First-principles data

| Compound | Symmetry | experiment | Functional | Cell volume per atom [Å³/atom] |
|---|---|---|---|---|
| gamma-Ge3N4 | Fd-3m | - | PBEsol | 10.0 |
| In2Ga3AlP6 | C2 | - | PBE | 22.6 |
| RbCd4As3 | P4/mmm | RbCd4As3 (R-3m): volume = 26.70 Å³/atom (200 K, diffraction) | MACE-MPA-0 (machine-learned potential) | 28.1 |
| Cs2MnH6 | Fm-3m | - | PBEsol | 19.1 |
| CuAu-type In0.5Ga0.5As | - | - | PBEsol | 25.4 |
| In3GaSbP3 | R3m | - | PBEsol+D3(BJ)-ATM | 25.4 |
| L10 NiFe | - | volume = 11.49 Å³/atom (diffraction) | PBE | 11.3 |
| PbCSi6 | R3m | - | GFN1-xTB (tight binding) | 20.7 |
| ordered Sn0.3Ge0.4Si0.3 | Cm | - | PBE | 26.2 |
| HfMoCo2Si2 | Pmn21 | - | SevenNet-l3i5 (machine-learned potential) | 13.5 |
| SrAg2Au3 | Cmmm | - | PBEsol | 21.0 |
| NbMoW2Se8 | Pmm2 | - | GFN1-xTB (tight binding) | 18.7 |